Within GFN1-xTB (tight binding), WMoS2Se2 in P-6m2 (remark: doubtful: it relaxed to a cell whose proportions differ from the given one's by over 8%) is found to have a bulk modulus B of 56 GPa.

Al5N3As2 in I-4m2 was studied in PET-OMat-S (machine-learned potential), where its bulk modulus B equals 119 GPa.

Within PBE, TaW in Cmmm is found to have a bulk modulus B of 246 GPa.

Within PET-OMAD-S (machine-learned potential), CuLa in Pm-3m (with the lattice vectors of LaAg) is found to have a bulk modulus B of 35 GPa.

Within PET-OMat-S (machine-learned potential), GaIn5P6 in P31m is found to have a bulk modulus B of 60 GPa.

Within PET-OMAD-S (machine-learned potential), Mg5SSe4 in I-4m2 is found to have a bulk modulus B of 47 GPa.

Within MACE-MPA-0 (machine-learned potential), In4GeO8 in C2/m is found to have a bulk modulus B of 76 GPa.

Within PET-OMat-S (machine-learned potential), NaCl-type lanthanum bismuthide is found to have a bulk modulus B of 46 GPa. Experimentally, it has a bulk modulus of 52 GPa (rock salt (B1), powder, high-pressure synchrotron XRD).

sodium stannite (Na2SnO2) in P2_12_12_1 was studied in SevenNet-l3i5+D3(BJ) (machine-learned potential), where its bulk modulus B equals 35 GPa.

Within PET-OMAD-S (machine-learned potential), Ta3Al3N8 in R-3m is found to have a bulk modulus B of 229 GPa.

Nb3TaP4 in Pmm2 was studied in MACE-MPA-0 (machine-learned potential), where its bulk modulus B equals 206 GPa.

Within PET-OMat-S (machine-learned potential), AlInOs2Sc4 in Pmmm is found to have a bulk modulus B of 100 GPa.

HfSiSe in P4/nmm was studied in PBE, where its bulk modulus B equals 109 GPa.

Within PET-OMAD-S (machine-learned potential), Hf2Zr3TiN6 in P3m1 is found to have a bulk modulus B of 249 GPa.

Within SevenNet-0 (machine-learned potential), InAlBiScO6 in R3 is found to have a bulk modulus B of 118 GPa.

Within SevenNet-0 (machine-learned potential), Ge2Si3C3Sn2 in R3m is found to have a bulk modulus B of 90 GPa.